First-principles data

Within LDA, trigonal CaMg2As2 in P-3m1 is found to have an average electron effective mass of 0.34 m_e.
Within r2SCAN, tetragonal W2Ge3 in I4/mmm is found to have a cell volume per atom of 15.1 Å³/atom.
Within r2SCAN, hcp Cd is found to have a mean density of states in a window of roughly ±0.2 eV centred on EF of 0.213 states/eV per atom, a Fermi velocity averaged over the Fermi surface of 13.85 10⁵ m/s, a direction-averaged Drude plasma frequency of 7.787 eV, a basal-plane Drude plasma energy ħω_p of 7.508 eV, a Drude plasma energy ħω_p along the c axis of 8.317 eV and an orientation-averaged ρλ product of 13.01 10⁻¹⁶ Ω m².
half-Heusler HfPtGe was studied in PBEsol, where its cell volume per atom equals 19.0 Å³/atom.
Experimentally, unstrained BAs (F-43m) has a smallest direct gap of 4.12 eV (298 K, ellipsometry). zinc-blende BAs (biaxial ε∥ = -1.2%, (001) plane) was studied in GW (G₀W₀@PBE), where its calculated direct gap Eg,dir equals 4.034 eV.
As measured, InP (F-43m) at ambient pressure has a volume of 25.27 Å³/atom (diffraction). Within WC, InP (pressurized to 4 GPa) is found to have a cell volume per atom of 24.0 Å³/atom.
Measurements on GaP (F-43m) find a band gap of 2.25 eV (zincblende, indirect). Within SCAN, GaP is found to have a calculated VBM–CBM gap of 1.81 eV.
In experiments on LiH (Fm-3m) at ambient pressure, the volume is 8.16 Å³/atom (diffraction). cubic LiH in Fm-3m (pressurized to 20 GPa) was studied in LDA, where its cell volume per atom equals 5.5 Å³/atom.